Simulation summary

Crystal  Symmetry  Case  Method  Mean atomic volume [Å3/atom]  observed
Si6GeCSn4  C2  -  DFT (r2SCAN)  22.7  -
potassium indium thallium iodide (K$_2$InTlI$_6$)  No. 146  -  DFT-PBEsol  43.5  -
nickel monoaluminide  No. 198  -  PET-OMAD-S (machine-learned potential)  12.0  NiAl (Pm-3m): volume 11.96 Å³/atom (diffraction)
Y$_6$C$_3$Se$_2$S  No. 12  at 3 GPa  hybrid DFT (HSE06)  19.2  -
SrAlZn$_2$Ga intermetallic  No. 44  -  SOGGA11  22.3  -
Nb2Tl  I4/mmm  -  SevenNet-0 (machine-learned potential)  20.3  -
CuAl$_3$ intermetallic  No. 164  -  SG4  14.7  -
MgZn$_2$SeTe$_2$  No. 44  -  DFT (r2SCAN)  28.0  -
silver mercury indium sulfide (AgHg$_2$InS$_4$)  No. 121  -  WC  25.0  -
In$_4$As$_3$Sb  No. 160  (0001) biaxial strain, ε = -1%  DFT (r2SCAN)  29.7  -
titanium tin carbide (Ti$_2$Sn$_3$C$_5$)  No. 156  -  DFT-PBEsol  14.5  -
CdHgS2  P3m1  +1.2% biaxial strain in the (0001) plane  PET-OMat-S (machine-learned potential)  27.0  -